tetragonal Ti₂Ag (1 1 0) in I4/mmm, No. 139, 16.1 Å film
functional: LDA
density of states within about 0.2 eV of the Fermi level: 1.201 states/eV per atom

Cd2PI in P3m1, (11-20) surface, 6.5 Å film
functional: PBE0@PBE
electron affinity: 3.2 eV

rhombohedral TiMoAl₁₀ in R-3, No. 148
functional: GGA-PBE
lattice constant a: 4.996 Å
lattice constant c: 26.48 Å

monoclinic PtNiGe₂ (0 1 0) in P2₁/m, No. 11, 7.2 Å film
functional: GGA-PBEsol
mean distance to the nearest neighbour: 2.366 Å
distance between the film's outermost nuclei: 5.499 Å
shortest distance between two atoms: 2.303 Å

orthorhombic Ni₂InBi in Pmn2₁, No. 31
functional: optB88-vdW
volume: 18 Å³/atom

orthorhombic ordered Ga₀.₂₅Al₀.₇₅N in Pmc2₁, No. 26, neutral vacancy on the N sublattice (VN) (site 1 of 4), 32-atom cell, from the pure elements
functional: GGA-PBE
formation energy: 5.0 eV

hexagonal MnZnO₂ (11-20) in P-6m2, No. 187, 5.3 Å film
functional: GGA-PBEsol
remark: not the ground state
theoretical band gap: 0.0 eV

orthorhombic Sn₂GeSiO₈ in Cmm2, No. 35, neutral vacancy on the Sn sublattice (VSn) (site 2 of 2), 24-atom cell, from the pure elements
functional: MACE-MPA-0 (machine-learned potential)
formation energy: 10.2 eV

rutile SnO₂
functional: r²SCAN
theoretical widest gap near the Fermi level: 1.381 eV
theoretical gap between filled and empty levels: 1.381 eV
experimental value: band gap 3.6 eV (300 K, optical)

monoclinic As₂Te₃ in C2/m, No. 12, S replacing Te (STe) (site 2 of 3), 1 in 18
functional: PBE+D3(BJ)
lattice constant a: 14.16 Å
lattice constant b: 3.997 Å
lattice constant c: 9.644 Å
mean distance from the doped site to its 5 nearest neighbours: 2.866 Å
change in volume per atom: -0.999 %

β-Ge3N4 in P63/m, neutral Ge interstitial, 42-atom cell
functional: AM05
remark: doubtful: the moment doesn't fit the electron count, so bands are partly filled on this k-mesh
net spin moment of the cell: 0.777 μB
largest spin moment on one atom: 0.506 μB

orthorhombic Cd₃ZnTe₂Se₂ in Cmm2, No. 35
functional: GGA-PBEsol
volume: 30 Å³/atom